| formula | symmetry | case | functional | remark | result | measured |
|---|---|---|---|---|---|---|
| W<sub>2</sub>AlC | P6<sub>3</sub>/mmc, no. 194 | under biaxial strain of -1.5% in the (10-10) plane | DFT-r2SCAN | - | lattice constant c 13.47 Å; density 13.04 g/cm³; mean distance to the nearest neighbour 2.268 Å; shortest distance from Al to its first shell of neighbours 2.740 Å; longest distance from Al to its first shell of neighbours 3.002 Å; strain normal to the (10-10) plane 1.377 % | - |
| BeCu<sub>2</sub>Cl<sub>4</sub> | I-42m, no. 121 | at 16 GPa | DFT-HSE06 | doubtful: two programs disagree under PBEsol | lattice constant c 10.01 Å | - |
| SnSb<sub>2</sub>S<sub>2</sub>Te<sub>2</sub> | R3m, no. 160 | uniaxial [1-100] strain of +0.8% | r2SCAN+rVV10 | - | lattice constant c 39.81 Å; density 5.706 g/cm³; mean distance to the nearest neighbour 2.871 Å; shortest distance from Sn to its first shell of neighbours 2.921 Å; longest distance from Sn to its first shell of neighbours 3.221 Å; mean transverse strain -0.320 % | - |
| VRuAu<sub>2</sub> | P4/mmm, no. 123 | - | DFT-r2SCAN | doubtful | lattice constant c 4.176 Å; density 14.56 g/cm³; mean distance from Au to its 12 nearest neighbours 2.806 Å | - |
| Cd<sub>2</sub>SnSiP<sub>4</sub> | I-4, no. 82 | under biaxial strain of +2.4% in the (110) plane | DFT-r2SCAN | - | lattice constant c 11.32 Å; density 4.274 g/cm³; mean distance to the nearest neighbour 2.387 Å; shortest distance from Sn to its first shell of neighbours 2.536 Å; longest distance from Sn to its first shell of neighbours 2.557 Å; strain normal to the (110) plane -1.588 % | - |
| hcp Au | P6<sub>3</sub>/mmc, no. 194 | uniaxial [11-20] strain of +1% | DFT-r2SCAN | doubtful: the k-mesh, or the interpolation on it, may be too coarse | lattice constant c 4.858 Å; mean transverse strain -0.362 % | unstrained Au (P63/mmc): a = 2.9, c = 4.88 Å (diffraction) |
| ordered Cd<sub>0.25</sub>Mg<sub>0.75</sub>O | R-3m, no. 166 | - | DFT-PBEsol | doubtful | lattice constant c 30.43 Å | - |
| Li<sub>2</sub>S | Pnma, no. 62 | - | DFT-r2SCAN | doubtful: two programs disagree under PBEsol | lattice constant c 7.223 Å; mean distance to the nearest neighbour 2.423 Å | - |